ordered Hg0.5Zn0.5Se0.5Te0.5 (C2), ordered, space group P1, 50% unlike pairs | AM05 (remark: doubtful: it includes the strain energy of another functional's geometry) | relative energy E_rel (reference: Cc ordering) 12.06 meV/atom
AlCoRuZr (F-43m) | PET-OMat-S (machine-learned potential) | bulk modulus B 178 GPa
B4N2PSb (Cm) | RPA@r2SCAN | E_form 0.05 eV atom⁻¹
BaAl2V2O8 (P-3) | DFT (PBEsol) | magnetic moment per atom 0.15 μB per atom
Sc3Si4Zn4 (Immm), -1.2% uniaxial deformation along [010] | DFT (PBEsol) | average DOS within approximately ±0.4 eV of the Fermi level 0.445 states/eV per atom | strain energy per atom 1.103 meV/atom | tension-positive uniaxial stress -1.668 GPa
AlFe2Hf (P4/mmm), ordered, space group P4/mmm, 33% unlike pairs | DFT (PBEsol) | mean atomic volume 13.2 Å3/atom
MgO4Sc2 (Cmce) | HSE06+BSE | binding energy of the first direct exciton 0.563 eV | BSE refractive index at 589 nm 2.092
Al3CoNi2 (P4/mmm) | r2SCAN meta-GGA (remark: doubtful: it includes the strain energy of another functional's geometry) | E_form -0.62 eV atom⁻¹
L10 RhMn (P4/mmm) | DFT-LDA | average DOS within approximately ±0.4 eV of the Fermi level 1.139 states/eV per atom | largest local magnetic moment (spin contribution) 1.669 μ_B [lab value: ordered moment = 2.3 μB (tetragonal CuAu (L1_0) type, for Mn, 77 K, neutron diffraction)]
Rb2KNaCu2Sb2 (Pm) | r2SCAN meta-GGA | E_form -0.37 eV atom⁻¹
Au3Cu3Pt2 (P2/m) | WC+SOC | average DOS within approximately ±0.2 eV of the Fermi level 0.422 states/eV per atom
LaMg4Sr3 (P4/mmm) | r2SCAN meta-GGA | average DOS within approximately ±0.2 eV of the Fermi level 0.941 states/eV per atom
BiCsHIn (P3m1), -2% biaxial strain parallel to (0001) | DFT (PBEsol) | median photon energy hν for optical transitions 2.468 eV | strain energy per atom 4.992 meV/atom | avg. in-plane stress (+ = tension) -1.190 GPa
AsITe (P21/m), +2.4% biaxial strain parallel to (100), zero out-of-plane strain | GLLB-SC | computed VBM–CBM gap 1.46 eV
C7H13Cl2N (P212121), under 0.5 GPa | HSE06+D3(BJ) (remark: doubtful: the cell isn't fully relaxed) | mean atomic volume 8.9 Å3/atom [lab value: C7H13Cl2N (P212121) at ambient pressure: volume = 9.96 Å³/atom (293 K, diffraction)]
CGeHfNb (P-3m1), -2.4% biaxial strain parallel to (11-20) | r2SCAN meta-GGA | εzz (z normal to the (11-20) plane) 2.250 %